Simulation summary

crystal, symmetry, system, lab value, theory, compression modulus [GPa]
AsIn2Sb, P3m1, -, -, PET-OMat-S (machine-learned potential), 42
NbSi4TiV2, Pmmm, -, -, PET-MAD-S 1.6 (machine-learned potential), 146
rock-salt AlAs, -, -, AlAs (F-43m): bulk modulus 74 GPa (X-ray diffraction in a diamond anvil cell), revPBE+D3(BJ), 97
AsBiO4Y4, C2/m, -, -, MACE-MPA-0 (machine-learned potential), 85
HgSeSnTe, P4/mmm, -, -, PET-MAD-S 1.6 (machine-learned potential), 50
MoN6Ta2W3, Amm2, -, -, PET-MAD-S 1.6 (machine-learned potential), 293
S3SeTeZn5, R3m, -, -, Stillinger-Weber (force field), 99
BiGa2InO6, P-3m1, -, -, SevenNet-0+D3(BJ) (machine-learned potential), 160
AuCl, P42/ncm, -, -, r2SCAN+D3(BJ), 20
AlRu2Ti, Fm-3m, cell parameters taken from TiNi2Al, -, r²SCAN, 354
CuLiSb, P63mc, -, -, GGA-PBEsol, 60
AsCa4NbS8, C2/m, -, -, GGA-PBE, 52